rock-salt nickel(II) oxide by BEEF-vdW → lattice parameter along the a axis 4.228 Å; vs experiment: a = 4.177 Å (undoped)
chalcopyrite LiInTe2 (I-42d), on the r2SCAN+rVV10 structure by CAM-B3LYP → calculated minimum direct energy gap 4.73 eV; vs experiment: band gap 1.5 eV (tetragonal, direct)
Mn3B4 (Immm) by DFT (LDA) → m_spin(Mn) 1.29 Bohr magnetons; vs experiment: ordered moment 0.44 μB (orthorhombic, for Mn, 4.2 K, Mn II site)
filled skutterudite CeRu4P12 by rVV10 → enthalpy of formation -0.63 eV/atom
monoclinic gallium(III) oxide by vdW-DF3-opt2 → lattice parameter along the a axis 12.340 Å, b 3.067 Å, lattice constant c 5.846 Å, beta 103.76 deg; vs experiment: a = 4.982, c = 13.433 Å (298 K, on the paper's own axes)
alpha-arsenic by DFT (r2SCAN) (remark: it relaxed far from the starting structure) → lattice parameter along the a axis 3.589 Å, lattice constant c 15.343 Å; vs experiment: a = 3.76, c = 10.555 Å (powder, 298 K)
magnesium aluminate spinel by revPBE+D3 → NAC-corrected ω_max at Γ 838 cm⁻¹
TiAl3-type VPt3 by AM05 → enthalpy of formation -0.47 eV/atom; vs experiment: formation enthalpy -110 kJ/mol (direct synthesis calorimetry at 1473 K)